Calculated properties

When double perovskite NaLa2TaO6 (-2.4% biaxial strain parallel to (010), zero out-of-plane strain) is calculated with HSE, the calculated E_g (direct) is 5.855 eV, the energy difference ΔE with respect to the unstrained lattice is 12.64 meV atom⁻¹ and the average of the two in-plane principal stresses (tension taken as positive) is -6.504 GPa.
Experiment gives unstrained YTaO4 (C2/c) an optical gap of 5.0 eV (single crystal, absorption edge from Tauc plots of polarized transmittance). We ran HSE on M-yttrium tantalate (space group C2/c) (+3% uniaxial deformation along [100]) and found that its calculated E_g (direct) is 5.981 eV, its energy difference ΔE with respect to the unstrained lattice is 6.318 meV atom⁻¹ and its uniaxial tensile stress (negative in compression) is 4.971 GPa.
We ran r²SCAN+rVV10 on trigonal SrPbS2O8 (space group P-3m1) and found that its calculated E_g (direct) is 4.570 eV.
When rhombohedral InGa2AlP4 (space group R3m) (lattice parameters set to InGa2AlAs4 values) is calculated with GGA-PBEsol, the calculated E_g (direct) is 0.473 eV.
When TiPdPb (space group F-43m) (on the lattice of TiPdSn) is calculated with HSE, the calculated E_g (direct) is 1.603 eV.
When cubic Fr2LuAgBr6 (space group Fm-3m) (ε = +1.5% along [110], all other strain components zero) is calculated with HSE, the calculated E_g (direct) is 4.542 eV.
We ran HSE on trigonal Mg2CdO3 (space group P-3m1) (pressure: 4 GPa) and found that its calculated E_g (direct) is 3.938 eV.
When In0.5Al0.5P (alloy, F-43m) is measured, the smallest direct gap is 2.69 eV (film, 5 K). We ran evGW0@r²SCAN on rhombohedral ordered In0.5Al0.5P (space group R3m) (+3% (11-20) biaxial strain) and found that its calculated E_g (direct) is 1.815 eV.